| crystal | symmetry | system | functional | calculated lowest direct band-gap energy E_dir [eV] | experiment |
|---|---|---|---|---|---|
| rock-salt OSr | - | P = 9 GPa | HSE06@PBE | 4.987 | OSr (NaCl structure, Fm-3m) at ambient pressure: smallest direct gap = 5.79 eV (2 K, at X) |
| wurtzite GaN | - | P = 8 GPa | LDA | 2.227 | GaN (2H, P63mc) at ambient pressure: band gap = 3.5 eV (2 K, gap at Gamma) |
| indium iodide (InI) | Cmcm | - | HSE06@PBE | 1.419 | - |
| ordered Sn₀.₂₅Si₀.₇₅ | P4̄m2 | -1.6% [100] uniaxial strain | r²SCAN | 0.509 | - |
| zinc-blende InP | - | - | PW91 | 0.600 | band gap = 1.35 eV (cubic (-43m)) |
| GaBAs2 | P-4m2 | +1.2% biaxial strain in the (001) plane | HSE | 1.399 | - |
| rock-salt CaS | Fm3̄m | - | GW (G0W0 from LDA) | 5.008 | smallest direct gap = 5.3 eV |
| zinc-blende BP | - | - | GGA-PBEsol | 3.373 | BP (F-43m): smallest direct gap = 4.25 eV (film, photo- and electroreflectance) |
| B2PSb | R3m | +1.5% uniaxial strain along [0001] | PBE0@PBE | 3.001 | - |
| B1 MgO | - | P = 3 GPa | GW (G0W0 from PBEsol) | 7.405 | MgO (Fm-3m) at ambient pressure: band gap = 7.6 eV |
| AsB₃N₂ | I4̄m2 | - | HSE | 1.896 | - |
| stishovite (O₂Si) | P4₂/mnm | +2% strain along [110], no Poisson relaxation | GW (G0W0 from PBE) | 7.914 | unstrained O2Si (P42/mnm): optical gap = 8.75 eV (single crystal, 290 K, optical absorption threshold) |